At the r2SCAN level, Pt2ScSn [Fm-3m, No. 225] shows a mean atomic volume of 17.7 Å³/atom. In experiments on it, the volume is 17.28 Å³/atom (diffraction).
At the r²SCAN+rVV10 level, CrMgSb [P4/nmm, No. 129] shows a mean atomic volume of 20.9 Å³/atom.
According to r²SCAN+rVV10, AgMg3Sb3 [P21/m, No. 11] has a mean atomic volume of 25.7 Å³/atom.
At the HSE06 level, O3TiV [R3c, No. 161] shows a mean atomic volume of 10.3 Å³/atom.
At the r²SCAN+rVV10 level, Au2CuSe4Ti [Pm, No. 6] shows a mean atomic volume of 21.7 Å³/atom.
According to r2SCAN, AlGeZr6 [Cm, No. 8] has a mean atomic volume of 21.1 Å³/atom.
At the r2SCAN level, CaMgRh2O5 [P2/m] shows a mean atomic volume of 10.6 Å³/atom.
According to r2SCAN, Mo2O8SrTc2 [P1, No. 1] (no spin) has a mean atomic volume of 13.6 Å³/atom.
At the r2SCAN level, AgHfSn2 [P4/nmm, No. 129] shows a mean atomic volume of 21.3 Å³/atom.
According to r2SCAN, rock-salt AsSc [Fm-3m, No. 225] has a mean atomic volume of 20.5 Å³/atom. Measurements on AsSc (Fm-3m) find a volume of 20.39 Å³/atom (diffraction).
At the r2SCAN level, NaCl-type IRb shows a mean atomic volume of 50.6 Å³/atom. In experiments on it, the volume is 49.21 Å³/atom (diffraction).
At the r2SCAN level, GeRh2Y3 [Pnma, No. 62] shows a mean atomic volume of 22.7 Å³/atom.
According to r2SCAN, GaMn2N [P63/mmc, No. 194] has a mean atomic volume of 12.0 Å³/atom.
At the r2SCAN level, Hf2NSc [P3m1, No. 156] shows a mean atomic volume of 16.9 Å³/atom.
According to r2SCAN, Ba2Sc2Te5 [Cmcm] has a mean atomic volume of 35.3 Å³/atom.
At the r²SCAN+U level, Cr5F30HgSc5 [Amm2, No. 38] shows a mean atomic volume of 15.1 Å³/atom.
According to r2SCAN, B2Cu3Si3 [P-1, No. 2] has a mean atomic volume of 12.8 Å³/atom.
At the r²SCAN+rVV10 level, α-Hg shows a mean atomic volume of 24.9 Å³/atom. Measurements on it find a volume of 23.35 Å³/atom (diffraction).
At the r2SCAN level, Ag2GaAlO4 [C2/m] shows a mean atomic volume of 11.5 Å³/atom.
At the r²SCAN+rVV10 level, FeLa2S4 [P-1, No. 2] shows a mean atomic volume of 23.8 Å³/atom.
According to r²SCAN+rVV10, AsFeSe2Ti [P21/m, No. 11] has a mean atomic volume of 18.3 Å³/atom.
At the r2SCAN level, BaCu4O8SrY [Amm2, No. 38] shows a mean atomic volume of 13.1 Å³/atom.
At the r2SCAN level, C2Ta2Tc [P4/nmm, No. 129] shows a mean atomic volume of 11.9 Å³/atom.
At the r2SCAN level, CoN4TaZn3 [P21/c, No. 14] shows a mean atomic volume of 12.8 Å³/atom.